Comparing methods with experiment: volume

C4H2BrIN2 (Pnma)
- calculated, r²SCAN+rVV10: 15.69 Å³/atom
- measured: 16.75 Å³/atom (293 K, diffraction)

Tb2AuAl6Si4 (R-3m)
- calculated, r2SCAN: 19.64 Å³/atom
- measured: 19.61 Å³/atom (293 K, diffraction)

Zr3Cu4Si2 (P-62m)
- calculated, PBE: 15.64 Å³/atom
- calculated, HSE06: 15.52 Å³/atom
- calculated, optB88-vdW: 15.66 Å³/atom
- calculated, r²SCAN+D3(BJ): 15.11 Å³/atom
- calculated, SevenNet-l3i5 (machine-learned potential): 15.64 Å³/atom
- calculated, PBEsol: 15.12 Å³/atom
- calculated, PET-MAD-S 1.6 (machine-learned potential): 15.37 Å³/atom
- calculated, r2SCAN: 15.38 Å³/atom
- measured: 15.55 Å³/atom (diffraction)

Eu2CdAs2 (Cmc21)
- calculated, PBE+U: 28.69 Å³/atom
- calculated, r2SCAN: 27.28 Å³/atom
- calculated, r²SCAN+rVV10: 26.63 Å³/atom
- measured: 28.06 Å³/atom (150 K, diffraction)

C11H6O4 (P-1)
- calculated, r²SCAN+rVV10: 9.48 Å³/atom
- measured: 10.30 Å³/atom (293 K, diffraction)

Li3B7O12 (P-1)
- calculated, r2SCAN: 9.37 Å³/atom
- measured: 9.35 Å³/atom (diffraction)

C6H5N5 (Cc)
- calculated, r²SCAN+rVV10: 9.35 Å³/atom
- measured: 9.66 Å³/atom (298 K, diffraction)

Li2B10H10 (P6422)
- calculated, r2SCAN: 9.54 Å³/atom
- measured: 9.55 Å³/atom (7 K, diffraction)

InGaO3 (P63/mmc)
- calculated, PBEsol: 11.75 Å³/atom
- calculated, rSCAN: 11.62 Å³/atom
- calculated, r2SCAN: 11.5 Å³/atom
- calculated, MACE-MPA-0 (machine-learned potential): 12.01 Å³/atom
- calculated, WC: 11.74 Å³/atom
- calculated, LDA: 11.39 Å³/atom
- calculated, PET-OMat-S (machine-learned potential): 12.01 Å³/atom
- calculated, PBE: 12.01 Å³/atom
- measured: 11.42 Å³/atom (diffraction)

C3H9O3NS (P212121)
- calculated, r²SCAN+D4: 8.35 Å³/atom
- calculated, r²SCAN+rVV10: 8.23 Å³/atom
- measured: 8.73 Å³/atom (295 K, diffraction)

Ti3O (P-31c)
- calculated, PBEsol: 13.2 Å³/atom
- calculated, SevenNet-l3i5 (machine-learned potential): 13.68 Å³/atom
- calculated, r²SCAN+rVV10: 13.4 Å³/atom
- calculated, r2SCAN: 13.5 Å³/atom
- calculated, PBE: 13.67 Å³/atom
- measured: 13.72 Å³/atom (diffraction)

pyrite-type RhS2
- calculated, PET-OMAD-S (machine-learned potential): 15.15 Å³/atom
- calculated, PBEsol: 15.14 Å³/atom
- calculated, r2SCAN: 15.75 Å³/atom
- calculated, PBE: 15.85 Å³/atom
- measured: 14.52 Å³/atom (diffraction)
- measured: 14.40 Å³/atom (diffraction)

HgBr2 (Cmc21)
- calculated, HSE06+D3: 31.33 Å³/atom
- calculated, optB86b-vdW: 31.88 Å³/atom
- calculated, rVV10: 31.85 Å³/atom
- calculated, PET-OMat-S+D3(BJ) (machine-learned potential): 32.51 Å³/atom
- calculated, r²SCAN+D3(BJ): 32.23 Å³/atom
- calculated, SevenNet-l3i5+D3(BJ) (machine-learned potential): 31.76 Å³/atom
- calculated, PET-MAD-S 1.6+D3(BJ) (machine-learned potential): 31.99 Å³/atom
- calculated, rev-vdW-DF2: 32.62 Å³/atom
- measured: 32.73 Å³/atom (diffraction)

CrB-type VB
- calculated, PBEsol: 8.852 Å³/atom
- calculated, r2SCAN: 8.97 Å³/atom
- calculated, PBE: 9.07 Å³/atom
- calculated, PET-MAD-S 1.6 (machine-learned potential): 9.002 Å³/atom
- calculated, HSE06: 8.805 Å³/atom
- calculated, LDA: 8.661 Å³/atom
- calculated, PET-OMat-S (machine-learned potential): 9.114 Å³/atom
- calculated, LAK: 9.185 Å³/atom
- measured: 9.43 Å³/atom (diffraction)
- measured: 9.16 Å³/atom (295 K, diffraction)

L12 YbIn3
- calculated, r2SCAN: 24.42 Å³/atom
- calculated, PBE0: 25.47 Å³/atom
- calculated, LDA: 22.62 Å³/atom
- calculated, vdW-DF3-opt2: 24.37 Å³/atom
- calculated, HSE06: 25.66 Å³/atom
- calculated, vdW-DF2: 29.08 Å³/atom
- calculated, BEEF-vdW: 26.25 Å³/atom
- calculated, PBE+D3: 24.03 Å³/atom
- measured: 24.60 Å³/atom (diffraction)
- measured: 24.51 Å³/atom (diffraction)

Gd2NBr3 (P-1)
- calculated, PBE+U: 29.08 Å³/atom
- calculated, r2SCAN: 27.21 Å³/atom
- calculated, r²SCAN+rVV10: 26.36 Å³/atom
- measured: 26.43 Å³/atom (diffraction)